DFT results

ZrSiC2 (P3m1) by DFT-PBE → formation enthalpy -0.04 eV atom⁻¹
NaLaTi2O6 (Amm2), +2.4% biaxial strain in the (010) plane, other dimensions held by DFT-PBEsol → conduction-band effective mass 0.97 mₑ
Hf5W3Si6Ge2 (Pmm2) by DFT-PBEsol → average volume per atom 16.6 Å^3/atom
SrPbHf2S6 (Amm2) by DFT-PBE → hole effective mass (harmonic mean over directions) 0.413 mₑ
Bi3La5 (P63/mcm) by DFT-r2SCAN → calculated E_gap 0.00 eV
SnHfO4 (Cmmm) by DFT-PBEsol (remark: doubtful; without LO-TO splitting) → highest-frequency Γ mode without LO–TO splitting 762 cm-1
WCrB8 (C2/m), +2.4% biaxial strain in the (010) plane by DFT (LDA) → density of states within about 0.2 eV of the Fermi energy 0.108 states/eV per atom
zinc-blende AlSb by DFT-PBEsol → average volume per atom 29.3 Å^3/atom; vs observed: volume 28.86 Å³/atom (diffraction)
cubic perovskite HfPbO3 by MS2 → hole effective mass (harmonic mean over directions) 0.458 mₑ
beta-Ge3N4, biaxially strained by -1% in the (0001) plane by r²SCAN+D3(BJ) → average volume per atom 12.1 Å^3/atom
AlLaO3 (I4/mcm), uniaxial [001] strain of +3%, laterally clamped by DFT-PBE (remark: without LO-TO splitting) → highest-frequency Γ mode without LO–TO splitting 697 cm-1
Al6Cu4CoIr (P2/m), at a pressure of 8 GPa by DFT-PBEsol → density of states within about 0.4 eV of the Fermi energy 0.335 states/eV per atom
ordered HgSe0.4Te0.6 (Cm) by MACE-MPA-0+D3(BJ) (machine-learned potential) → average volume per atom 33.1 Å^3/atom
BiAgSbCl (R3m), at a pressure of 1 GPa by DFT (LDA) (remark: doubtful) → hole effective mass (harmonic mean over directions) 0.191 mₑ
SnMg2SiAs4 (I-4), biaxially strained by -1% in the (110) plane by DFT-PBEsol → average volume per atom 25.1 Å^3/atom
ordered Mg0.75Cd0.25S (P-6m2) by DFT-PBE → formation enthalpy -1.14 eV atom⁻¹
AgMoO3 (Pm-3m) by SevenNet-l3i5 (machine-learned potential) → average volume per atom 12.6 Å^3/atom
ordered In0.5Ga0.5S (P-6m2) by SevenNet-l3i5+D3(BJ) (machine-learned potential) → formation enthalpy -0.64 eV atom⁻¹
ordered Sn0.5Si0.5O2 (I41md), biaxially strained by +2.4% in the (001) plane by DFT-PBEsol → hole effective mass (harmonic mean over directions) 1.491 mₑ, E(ε) − E(0) 10.44 meV atom⁻¹, half-trace of the in-plane stress tensor (compression negative) 6.950 GPa
AlIn2As3 (P3m1) by HSE06@PBE → calculated lowest direct bandgap 0.902 eV
Mn2LiNaS4 (Pmm2), biaxially strained by +1% in the (001) plane by DFT-PBE (remark: not the ground state) → magnetization M 1.00 μ_B/atom
InCu2ScO4 (C2/m) by AM05 → calculated E_gap 1.20 eV
AlOCl (Pmmn), -1% uniaxial strain along [100] by MACE-MPA-0+D3(BJ) (machine-learned potential) → E(ε) − E(0) 0.887 meV atom⁻¹, σ_uniaxial (tensile > 0) -1.858 GPa
TiZrMn2O6 (R3), +0.5% [1-100] uniaxial strain by rigid-ion Morse (force field) → E(ε) − E(0) 0.201 meV atom⁻¹, σ_uniaxial (tensile > 0) 1.047 GPa